First-principles data

lead cadmium sulfide (PbCdS2) (#123)
functional: DFT-PBE
ΔE_f: -0.47 eV per atom

Mo1 S1 Se1, sheet
functional: optB88-vdW
remark: doubtful
E_vac − E_F: 5.31 eV

As1 Bi1 Ni2 (#187), +1.5% biaxial strain in the (0001) plane, other dimensions held
functional: DFT-PBE
near-Fermi-level density of states (DOS, window half-width ≈ 0.2 eV): 0.665 states/eV per atom
⟨v_F⟩: 5.211 10⁵ m/s

ruthenium cobalt silicide (RuCo3Si8) (#12)
functional: PET-OMat-S (machine-learned potential)
frequency of the lowest Γ-point optical mode (negative values denote imaginary frequencies): 44.49 cm^-1

β-Ge3N4
functional: DFT-PBEsol
mean atomic volume: 12.6 A^3/atom

Ga3AlB2N6 (Cm), at 4 GPa
functional: DFT-PBEsol
direction-averaged hole mass m_h (harmonic mean): 0.685 m0

ordered Ga0.5Sc0.5N (#160)
functional: PET-OMat-S (machine-learned potential)
ΔE_f: -1.02 eV per atom

C2 Ge2 Hf1 Si3 (#156), at 16 GPa
functional: DFT-PBE
a-axis length: 3.010 Å
cell parameter along the c axis: 13.83 Å
theoretical density: 6.610 g/cm³
⟨d_NN⟩: 2.083 Å
min. Ge–1NN distance: 2.343 Å
distance from germanium to the furthest atom in its first coordination sphere: 2.591 Å

intermetallic TiNi5 (#216)
functional: MACE-MPA-0 (machine-learned potential)
aggregate compressional wave velocity V_P: 6.240 km/s
transverse wave speed c_T in a polycrystalline solid: 3.318 km/s
Θ_D (elastic): 483.9 K

tin zirconium germanide (Sn4ZrGe3) (#156)
functional: DFT-PBE
mean atomic volume: 31.3 A^3/atom

intermetallic HfRh3 (#221)
functional: DFT-PBEsol
frequency of the lowest Γ-point optical mode (negative values denote imaginary frequencies): 136.5 cm^-1

magnesium cadmium zinc selenide (MgCdZn8Se10) (#156)
functional: DFT-PBEsol
ΔE_f: -0.69 eV per atom

titanium chromium aluminum carbide (TiCrAlC) (#164), +2% biaxial strain in the (0001) plane, other dimensions held
functional: DFT-PBEsol
near-Fermi-level density of states (DOS, window half-width ≈ 0.2 eV): 0.481 states/eV per atom

magnesium lanthanum titanium oxide (MgLa2TiO6) (#14), -1.5% biaxial strain in the (001) plane
functional: DFT-PBE
a-axis length: 5.496 Å
length of lattice vector b: 5.568 Å
cell parameter along the c axis: 9.711 Å
theoretical density: 6.038 g/cm³
⟨d_NN⟩: 2.061 Å
min. Ti–1NN distance: 1.956 Å
measured: MgLa2TiO6 (P21/c): a = 5.564 Å (powder XRD, on the paper's own axes)

Pb1 S1 Se1 Sn1 (#38), +1.6% uniaxial strain along [100], other dimensions held
functional: rev-vdW-DF2
remark: doubtful
m_e*: 0.14 m0

hcp Sc (#194)
functional: DFT (r2SCAN)
mean atomic volume: 25.0 A^3/atom
measured: volume 25.00 Å³/atom (diffraction)

tetragonal CrB (I41/amd), +2.25% shear strain between [110] and [001]
functional: DFT (r2SCAN)
⟨d_NN⟩: 1.950 Å
min. B–1NN distance: 1.764 Å
distance from boron to the furthest atom in its first coordination sphere: 1.781 Å

manganese oxide (MnO) (#131)
functional: DFT (LDA)
remark: not the ground state; without LO-TO splitting
highest Γ-point phonon frequency: 645 cm^-1
measured: MnO (rock salt, paramagnetic, Fm-3m): highest zone-centre phonon 267.8 cm⁻¹ (single crystal, 300 K, inelastic neutron scattering)

aluminum hafnium vanadium oxide (AlHf2VO8) (#82)
functional: DFT-PBE
direction-averaged hole mass m_h (harmonic mean): 2.976 m0

hcp Cu, +2.4% biaxial strain in the (11-20) plane
functional: DFT-PBEsol
a-axis length: 2.556 Å
cell parameter along the c axis: 4.218 Å
theoretical density: 9.053 g/cm³
⟨d_NN⟩: 2.469 Å
min. Cu–1NN distance: 2.469 Å
distance from copper to the furthest atom in its first coordination sphere: 2.570 Å
measured: unstrained Cu (fcc, Fm-3m): density 8.9 g/cm³

rubidium calcium hydride (Rb2CaH4) (#139), -3% biaxial strain in the (110) plane, other dimensions held
functional: DFT-PBEsol
m_e*: 0.74 m0

ordered Ge0.25Si0.75O2 (#81), +0.5% biaxial strain in the (001) plane
functional: PW91
mean atomic volume: 14.7 A^3/atom

wurtzite MgO (P63mc), +3% shear strain between [11-20] and [1-100]
functional: GW (G0W0 from PBEsol)
calculated minimum direct band gap: 5.712 eV
measured: unstrained MgO (Fm-3m): band gap 7.6 eV

Ca1 F8 Ga2 H2 Sr1 (#139), +2% biaxial strain in the (100) plane
functional: PET-OMat-S (machine-learned potential)
E_strained − E_unstrained: 4.553 meV per atom
mean in-plane stress (negative in compression): 2.414 GPa

intermetallic Na9Pb4 (#63)
functional: r²SCAN+rVV10
ΔE_f: -0.23 eV per atom
measured: Na9Pb4 (P63/mmc): formation enthalpy -272 kJ/mol (298 K)

Ruddlesden-Popper Sr2ZrO4 (#139), -4.5% biaxial strain in the (001) plane, other dimensions held
functional: HSE06@PBE
calculated minimum direct band gap: 5.604 eV

sodium cobalt ruthenium oxide (Na2CoRuO4) (#12)
functional: DFT (r2SCAN)
max. atomic spin moment m_s: 2.693 μ_B

As1 Ba3 O8 P1 (#160), +3% uniaxial strain along [0001]
functional: PBEsol+D3
direction-averaged hole mass m_h (harmonic mean): 2.574 m0

ordered ZnSe0.5Te0.5 (#156), +1.5% biaxial strain in the (11-20) plane, other dimensions held
functional: DFT-PBE
E_strained − E_unstrained: 3.751 meV per atom
mean in-plane stress (negative in compression): 1.611 GPa

ordered Ti0.5Hf0.5Si (#47)
functional: rSCAN
near-Fermi-level density of states (DOS, window half-width ≈ 0.2 eV): 0.451 states/eV per atom
⟨v_F⟩: 4.818 10⁵ m/s

ordered TiCl1.5Br1.5, sheet
functional: DFT-PBE
remark: without LO-TO splitting
highest Γ-point phonon frequency: 338 cm^-1

K2MgO2 (Immm)
functional: DFT-PBEsol
m_e*: 0.36 m0